Calculated properties

Calculations on HfSnSe4 in Imma (at the lattice parameters of HfSnS4) with r²SCAN yield an avg. NN distance rNN of 2.642 Å and a mean bond length between the Se site and its 3 nearest neighbours of 2.659 Å.
Calculations on InGaN2 in P3m1 with GGA-PBE yield a calculated minimum direct band gap of 0.357 eV. Experimentally, In0.5Ga0.5N (alloy, wurtzite, P63mc) has a band gap of 1.75 eV (film, 295 K, optical absorption).
With vdW-DF, we obtain for β-silicon nitride (initial structure: P63/m) a volume per atom of 10.9 Å^3/atom. Experiment gives it a volume of 10.39 Å³/atom (150 K, diffraction).
Calculations on IrRh in P4/mmm (-1.5% isotropic strain within the (001) plane) with PET-OMAD-S (machine-learned potential) yield a volume per atom of 13.5 Å^3/atom.
Calculations on Rb2CoP2O7 in Cc with PBE+U yield a maximum atom-resolved spin moment of 2.720 μB.
Calculations on CaMnTe2 in C2/m with SevenNet-l3i5 (machine-learned potential) yield a G_VRH of 17.60 GPa, an E_VRH of 45.76 GPa, a VRH Poisson's ratio of 0.300, a longitudinal sound speed in the polycrystalline material of 3.506 km/s, a shear sound speed (polycrystalline) of 1.873 km/s and a ΘD (elastic) of 202.8 K.
With GGA-PBEsol, we obtain for ScLuSi2O7 in C2 a mass density of 4.888 g/cm3, an avg. NN distance rNN of 1.728 Å, an a-axis length of 6.625 Å, a b-axis lattice constant of 8.645 Å, a unit-cell edge length c of 4.707 Å and a cell angle beta (conventional cell) of 102.0 deg.
With GGA-PBEsol, we obtain for PdFe2 in P-3m1 a formation energy from the elements of 0.11 eV/atom.
With GGA-PBEsol, we obtain for low-temperature phase MnBi in P63/mmc a net spin moment of 1.68 Bohr magnetons per atom. As measured, it has a saturation moment per atom of 1.92 μB (NiAs type, low-temperature phase).
Calculations on Li2ZnTiH8 in P-1 with GGA-PBEsol (remark: doubtful) yield a me* of 1.44 m_0.
With GGA-PBE, we obtain for γ-germanium nitride in Fd-3m an a-axis length of 8.312 Å, a mass density of 6.337 g/cm3 and an avg. NN distance rNN of 1.945 Å. Measurements on Ge3N4 (Fd-3m) find a = 8.213 Å (γ, spinel) and a density of 6.57 g/cm³ (γ, spinel).
With GGA-PBEsol, we obtain for a nanosheet of nickel(II) chloride (NiCl2) an IP of 6.33 eV.
With PW91, we obtain for zinc-blende hafnium carbide (uniaxially strained by +2.4% along [111]) (remark: without LO-TO splitting) a highest phonon wavenumber at q = 0 (without LO–TO splitting) of 538 cm-1.
Calculations on Ge in Ia-3 (at 2.5 GPa) with Tersoff (force field) yield an enthalpy relative to the R-3 phase of -43.21 meV atom⁻¹.
With GGA-PBE, we obtain for PbTi2SiO8 in P3m1 an orientationally averaged effective hole mass (harmonic average) of 3.426 m_0.
Calculations on CoPdGeSi in Pm with PET-OMat-S (machine-learned potential) (remark: without LO-TO splitting) yield a highest phonon wavenumber at q = 0 (without LO–TO splitting) of 394 cm-1.
With GGA-PBEsol, we obtain for FeIr3 in Pm-3m an electronic DOS in a window of about ±0.2 eV centered on the Fermi energy of 1.137 states/eV per atom, a spin polarization ratio near the Fermi energy of 2.27 %, a G_VRH of 241.9 GPa, an E_VRH of 593.7 GPa, a c11 of 614.4 GPa and a c12 of 236.3 GPa.
With LAK, we obtain for TiMoN2 in P4/mmm (at the lattice parameters of TiNbN2) an electronic DOS in a window of about ±0.2 eV centered on the Fermi energy of 0.608 states/eV per atom.
With r²SCAN, we obtain for cuprostibite (dicopper antimonide) (under biaxial strain of +1.5% in the (001) plane, other dimensions fixed) a calculated band gap of 0.00 eV. Measurements on unstrained Cu2Sb (P4/nmm) find a band gap of 0 eV (a metal, no gap).
With PET-OMat-S+D3(BJ) (machine-learned potential), we obtain for Ge3Si3N8 in R3 a lowest zone-center optical phonon frequency (negative if imaginary) of 167.4 cm-1.
With GFN1-xTB (tight binding), we obtain for Ga3AlO6 in Cm (-3.6% uniaxial strain along [010]) a strain energy of 7.401 meV atom⁻¹ and a stress along the uniaxial loading direction (positive for tension) of -6.114 GPa.
Calculations on Nb3W4Mo in Cmm2 (+1% isotropic strain within the (001) plane) with GGA-PBE yield an electronic DOS in a window of about ±0.2 eV centered on the Fermi energy of 0.635 states/eV per atom, a strain energy of 3.740 meV atom⁻¹ and an average in-plane stress (tensile positive) of 3.757 GPa.
Calculations on zinc-blende indium nitride (uniaxially strained by +3% along [110]) with GGA-PBE yield a volume per atom of 16.5 Å^3/atom. In experiments on unstrained InN (P63mc), the volume is 15.39 Å³/atom (diffraction).
With bond-order (force field), we obtain for CdZnTe2 in P3m1 (uniaxially strained by -2% along [11-20]) a strain energy of 1.317 meV atom⁻¹ and a stress along the uniaxial loading direction (positive for tension) of -0.747 GPa.